Li7Pb2 (Cmmm), +1.5% uniaxial strain along [100]; r²SCAN; largest Li–ligand distance in the first coordination shell 3.543 Å
ordered Zr0.5Ti0.5O2 (#65), +1% biaxial strain in the (001) plane; GGA-PBEsol; largest Ti–ligand distance in the first coordination shell 1.992 Å; strain perpendicular to the (001) plane -0.647 %
W4Ag (I4/mmm); DFT-LDA; DOS near E_F (about ±0.2 eV) 0.892 states/eV per atom
ScTaMo2 (#10); DFT-LDA; DOS near E_F (about ±0.2 eV) 0.982 states/eV per atom; mean Fermi velocity ⟨v_F⟩ 4.104 10⁵ m/s
LuY2O4Cl (#123), at 9 GPa; GGA-PBE (remark: doubtful); orientationally averaged effective hole mass (harmonic average) 1.120 m0
ordered Mo0.75W0.25Se2 (#44), +3.6% biaxial strain in the (010) plane; GFN1-xTB (tight binding); atomic volume 21.0 Å³/atom
KLiBi2O6 (#155), -2% uniaxial strain along [1-100]; CHGNet 0.3.0+D3(BJ) (machine-learned potential); strain energy -1.517 meV atom⁻¹; σ_uniaxial (tensile > 0) -2.425 GPa
CeVO4 (#141); PET-OMat-S (machine-learned potential); atomic volume 14.9 Å³/atom [measured: volume 14.73 Å³/atom (diffraction)]
SnSi2 (#74), +4.5% shear strain between [100] and [001]; r²SCAN; DOS near E_F (about ±0.2 eV) 0.109 states/eV per atom
Li6FePb2 (#189); MACE-MPA-0 (machine-learned potential); atomic volume 19.5 Å³/atom
Ga4PN3 (P-43m); GGA-PBEsol; density ρ 5.479 g/cm3; average nearest-neighbor distance 2.032 Å; a 4.742 Å; Ga-site bond length averaged over the 4 nearest neighbours 2.058 Å
La2NiS4 (I4/mmm), -3% uniaxial strain along [001]; GGA-PBE; atomic volume 22.9 Å³/atom
NiFe (#166), +0.8% biaxial strain in the (0001) plane; GGA-PBE; atomic volume 11.5 Å³/atom [measured: unstrained NiFe (P4/mmm): volume 11.49 Å³/atom (diffraction)]
ordered Ta0.75Nb0.25C (#187); MACE-MPA-0 (machine-learned potential); Hill-averaged shear modulus G_H 79.23 GPa; modulus of elasticity (Hill average) 218.3 GPa; ν (Hill average) 0.378
In2TeO (Ima2); MACE-MPA-0 (machine-learned potential) (remark: doubtful: it relaxed to a cell whose proportions differ from the given one's by over 8%; without LO-TO splitting); ω_max(Γ) 436 cm^-1
MnNiF4 (Cmmm), +1% biaxial strain in the (001) plane; GGA-PBEsol; CBM effective mass 2.43 m0
C15 HfV2; GGA-PBEsol; a 7.236 Å; density ρ 9.830 g/cm3; average nearest-neighbor distance 2.706 Å [measured: a = 7.388 Å (polycrystal, powder X-ray diffraction), density 9.3 g/cm³ (Laves C15)]
Pb2ZrTiO6 (#99), -2% uniaxial strain along [001]; HSE03; calculated direct gap E_g,dir 3.917 eV
InSn (Pm-3m); MACE-MPA-0 (machine-learned potential); elastic stiffness coefficient c11 38.92 GPa; elastic stiffness coefficient c12 42.20 GPa; elastic stiffness coefficient c44 11.04 GPa
Ge6SeTe5 (#8), +2% biaxial strain in the (001) plane; SCAN; CBM effective mass 0.21 m0
MnCoPt4Al2 (R-3m); GGA-PBEsol; atomic volume 14.0 Å³/atom
NbW (#65), +0.75% uniaxial strain along [010]; GGA-PBE; frequency of the lowest Γ-point optical mode (negative values denote imaginary frequencies) 165.7 cm^-1
willemite-II Si3N4 (I-43d); HSE03; calculated energy band gap 5.26 eV [measured: Si3N4 (amorphous): band gap 5.0 eV (approximate value)]
ZrPtS4 (P2/m); PBE+D3(BJ); CBM effective mass 0.43 m0
MgS2 (R-3m); B3LYP; calculated energy band gap 2.46 eV
ZrSn3Se8 (#164), +0.75% biaxial strain in the (0001) plane; rVV10; strain perpendicular to the (0001) plane -0.714 %
Co3NiGeSi3 (#146), +1% biaxial strain in the (0001) plane; GGA-PBEsol; atomic volume 11.2 Å³/atom
TaNbCN (#6), +1.5% uniaxial strain along [100]; GGA-PBEsol; atomic volume 13.3 Å³/atom
CaO2 (I4/mmm); GGA-PBEsol (remark: doubtful); orientationally averaged effective hole mass (harmonic average) 1.829 m0
Mg2SnGeO6 (#146), -1% biaxial strain in the (11-20) plane; PBE+D3(BJ) (remark: doubtful); orientationally averaged effective hole mass (harmonic average) 2.086 m0
InAlPAs (#160), +3% biaxial strain in the (0001) plane; GFN1-xTB (tight binding); strain energy 14.54 meV atom⁻¹; avg. in-plane stress (+ = tension) 3.203 GPa
W4S3Se4Te (#8); DFT-LDA; calculated direct gap E_g,dir 1.222 eV